orthorhombic Co₄Ta₂Si₃Ge in Amm2, in the Co₄V₂Si₃Ge lattice; HSE06; calculated band gap: 0.00 eV
Pb2Zn2Se3Te in C2; vdW-DF-C09 (remark: doubtful); hole mass (harmonic mean over directions): 0.579 m_e
tetragonal TiPtNiHg in I4̄m2; HSE06; density of states within about 0.2 eV of the Fermi level: 0.392 states/eV per atom; mean Fermi velocity: 1.849 10⁵ m/s
tetragonal TiTa₂Fe₃ in P4/mmm; MACE-MPA-0 (machine-learned potential); elastic constant C44: 78.42 GPa; Poisson's ratio (Hill average): 0.327; longitudinal speed of sound in a polycrystal: 5.081 km/s; transverse speed of sound in a polycrystal: 2.577 km/s; elastic Debye temperature: 358.1 K
L12 FePd3 in Pm-3m; r²SCAN+SOC; density of states within about 0.2 eV of the Fermi level: 0.644 states/eV per atom; largest spin moment on one atom: 3.505 μB; largest orbital moment on one atom, in size: 0.061 μB [measured: ordered moment = 2.72 μB (Cu3Au type, for Fe, ordered state)]
TaVGe in P-62m; PET-OMat-S (machine-learned potential) (remark: without LO-TO splitting); top optical phonon: 342 cm⁻¹
tetragonal Au₂ZnSnS₄ in I4̄2m, in the Ag₂ZnSnS₄ lattice; r²SCANh; calculated band gap: 0.25 eV
rhombohedral Na₂HgMnCl₆ in R3; PBEsol (remark: doubtful); hole mass (harmonic mean over directions): 1.200 m_e
rhombohedral MgHf₂Pt₄Zn in R3̄m; r2SCAN; volume: 16.6 Å³ per atom
tetragonal GeSb₂S₄ in I4̄m2; AM05; volume: 22.5 Å³ per atom
tetragonal ScAuAg in I4mm; MACE-MPA-0 (machine-learned potential); volume: 18.9 Å³ per atom
monoclinic PdNb₂S₆ in C2/m, +1.2% isotropic strain within the (010) plane; rVV10; volume: 20.4 Å³ per atom
monoclinic WV₂O₆ in C2, alternating spin-up and spin-down (110) planes; PBEsol; largest spin moment on one atom: 0.713 μB; energy relative to the ferromagnetic start: 42.01 meV per V atom [measured: WV2O6 (P42/mnm): ordered moment = 0.9 μB (for V, neutron powder diffraction)]
monoclinic ZrMoWO₈ in Cm, at 12 GPa; MGGAC; calculated smallest direct gap: 3.701 eV
tetragonal Rh₂Co₃ in I4/mmm, at 2 GPa; MACE-MPA-0 (machine-learned potential); volume: 12.3 Å³ per atom
triclinic V₂Pt₂S₆TeSe in P1, ferromagnetic; HSE06+D3(BJ); net moment: 0.17 μB per atom